Calculated properties

With GGA-PBEsol, we obtain for ScP (P6₃/mmc, no. 194) a V/N of 18 Å³/atom. As measured, ScP (Fm-3m) has a volume of 18.74 Å³/atom (diffraction).

With PET-OMat-S (machine-learned potential), we obtain for Pb₄Zr₂Sb₂O₁₃ (Imm2, no. 44) (uniaxially strained by -2.4% along [100]) an energy difference ΔE with respect to the unstrained lattice of 4.902 meV/atom and a stress along the uniaxial loading direction (positive for tension) of -4.468 GPa.

With PET-OMat-S (machine-learned potential), we obtain for Ba₂TaSnO₆ (P4/mmm, no. 123) (+2.4% biaxial strain parallel to (100), zero out-of-plane strain) an energy difference ΔE with respect to the unstrained lattice of 13.22 meV/atom and an average in-plane normal stress (+ tensile, − compressive) of 5.482 GPa.

With r2SCAN+D3(BJ), we obtain for AgNO2 (Imm2) (-1.2% uniaxial strain along [100]) (remark: without LO-TO splitting) a highest optical phonon frequency at Γ of 1323 cm⁻¹.

Calculations on B3 ZnO with HSE06@PBE yield a calculated energy band gap of 2.4 eV. When it is measured, the band gap is 3.27 eV (zinc blende).

With GGA-PBE, we obtain for LiBiS₂ (P4/mmm, no. 123) (under biaxial strain of +0.75% in the (001) plane) a V/N of 22 Å³/atom.

Calculations on Al₃P₂As (P3̄m1, no. 164) (under biaxial strain of +1% in the (0001) plane) with r²SCAN yield a unit cell dimension a of 3.634 Å, a lattice parameter c of 8.896 Å, a crystallographic density D_x of 3.555 g/cm^3, an average nearest-neighbour interatomic distance of 2.545 Å, a shortest bond length from Al to its first coordination sphere of 2.520 Å and a distance from Al to its farthest first-shell neighbor of 2.638 Å.

Calculations on KLaZrO₄ (P4/nmm, no. 129) with GGA-PBEsol (remark: without LO-TO splitting) yield a highest optical phonon frequency at Γ of 754 cm⁻¹.

Calculations on Na₂InMnF₈ (Cmcm, no. 63) with PBE+U yield a magnetic moment of 0.3 Bohr magnetons per atom.

With GGA-PBE, we obtain for Ga₂AlN₃ (P3m1, no. 156) (+6.75% shear deformation between [11̄00] and [0001]) a harmonic average of the effective mass of holes over crystal directions of 0.456 m0, an energy difference ΔE with respect to the unstrained lattice of 15.78 meV/atom and a τ_shear of 6.675 GPa.

With GGA-PBEsol, we obtain for FeMnCdPb (P4mm, no. 99) (under 3 GPa) a unit cell dimension a of 3.363 Å, a lattice parameter c of 5.945 Å, a crystallographic density D_x of 10.63 g/cm^3, an average nearest-neighbour interatomic distance of 2.781 Å, a shortest bond length from Pb to its first coordination sphere of 2.799 Å and a distance from Pb to its farthest first-shell neighbor of 3.363 Å.

Calculations on MnFeNi₆ (P4/mmm, no. 123) (under biaxial strain of +0.8% in the (001) plane) with LDA yield a unit cell dimension a of 3.481 Å, a lattice parameter c of 13.70 Å, a crystallographic density D_x of 9.264 g/cm^3, an average nearest-neighbour interatomic distance of 2.433 Å, a shortest bond length from Fe to its first coordination sphere of 2.424 Å and a distance from Fe to its farthest first-shell neighbor of 2.461 Å.

Calculations on rock-salt RbF (Fm-3m) with GGA-PBE yield a static relative permittivity of 7. In the lab, it shows a static permittivity of 6.5 (table mostly at 300 K).

With PW91, we obtain for Li₂CaGeO₄ (I4̄2m, no. 121) (under biaxial strain of -0.5% in the (001) plane) a V/N of 11 Å³/atom. Measurements on unstrained Li2CaGeO4 (I-42m) find a volume of 10.89 Å³/atom (diffraction).

Calculations on Cd₃MgSn₂O₈ (Pm, no. 6) with GGA-PBE (remark: doubtful) yield a harmonic average of the effective mass of holes over crystal directions of 2.660 m0.

With WC, we obtain for AgGaSeTe (Cm, no. 8) (uniaxially strained by -2.4% along [001]) an average DOS within approximately ±0.2 eV of the Fermi level of 0.393 states/eV per atom and a Fermi velocity averaged over the Fermi surface of 6.391 10⁵ m/s.

Calculations on FeB-type TiSi (under biaxial strain of +2.25% in the (001) plane) with GGA-PBE yield a V/N of 15 Å³/atom.

Calculations on Ga3PAsSb (Imm2) with GGA-PBEsol (remark: without LO-TO splitting) yield a highest optical phonon frequency at Γ of 332 cm⁻¹.

Calculations on WMoO₆ (P4cc, no. 103) (uniaxially strained by +0.75% along [001]) with GGA-PBEsol yield an energy difference ΔE with respect to the unstrained lattice of 0.243 meV/atom and a stress along the uniaxial loading direction (positive for tension) of 1.041 GPa.

Calculations on SnGeSi₂O₈ (Cmmm, no. 65) (under 15 GPa) with GGA-PBEsol yield a distance from O to its farthest first-shell neighbor of 2.170 Å and a volume strain ε_V of -5.199 %.

With PET-OMAD-S (machine-learned potential), we obtain for Sn3Si5 (P3m1) a polycrystalline shear modulus in the Voigt-Reuss-Hill approximation of 33.09 GPa, a VRH-averaged elastic modulus E of 84.47 GPa, an elastic stiffness constant C11 of 108.6 GPa, an elastic stiffness constant C12 of 45.06 GPa, an elastic stiffness constant C13 of 31.83 GPa and an elastic stiffness constant C33 of 132.6 GPa.

Calculations on B20 CoSi (P2₁3, no. 198) (uniaxially strained by +2% along [001], zero transverse strain) with MACE-MPA-0 (machine-learned potential) (remark: without LO-TO splitting) yield a highest optical phonon frequency at Γ of 401 cm⁻¹. Measurements on unstrained CoSi (P213) find a highest zone-centre phonon of 420 cm⁻¹ (single crystal, infrared reflectivity).

With PET-OMat-S (machine-learned potential), we obtain for MgAl₄ (R3̄m, no. 166) (remark: without LO-TO splitting) a highest optical phonon frequency at Γ of 311 cm⁻¹.

Calculations on cubic SrTiO₃ (uniaxially strained by +2.4% along [111]) with revPBE yield a calculated minimum vertical band gap of 2.183 eV. Experimentally, unstrained SrTiO3 (perovskite, Pm-3m) has a smallest direct gap of 3.75 eV (ellipsometry).

Calculations on W₂MoSi₆ (C222, no. 21) with AM05 (remark: without LO-TO splitting) yield a highest optical phonon frequency at Γ of 430 cm⁻¹.

Calculations on marcasite-type RuAs₂ (Pnnm, no. 58) with LDA yield a calculated minimum vertical band gap of 0.738 eV.

With optB88-vdW, we obtain for SnGeC₂ (Cm, no. 8) (under biaxial strain of -0.5% in the (001) plane) an effective mass of electrons of 0.19 m0.

Calculations on a 2D sheet of ZrPtSe₂Te₂ with r²SCAN (remark: doubtful) yield an ionisation energy of 5.0 eV.

With GGA-PBEsol, we obtain for Ta₂WTiSi₄ (Pmm2, no. 25) a V/N of 15 Å³/atom.

With GGA-PBEsol, we obtain for Sc4VN5 (R-3m) an average DOS within approximately ±0.2 eV of the Fermi level of 0.193 states/eV per atom.

Calculations on HfTiCN (P3m1, no. 156) with r²SCAN (remark: doubtful: it includes the strain energy of another functional's geometry) yield a formation enthalpy of -1.3 eV per atom.

Calculations on ZrTi3O8 (P2) (+1.6% uniaxial strain along [001]) with rigid-ion Morse (force field) yield an energy difference ΔE with respect to the unstrained lattice of 2.599 meV/atom and a stress along the uniaxial loading direction (positive for tension) of 4.757 GPa.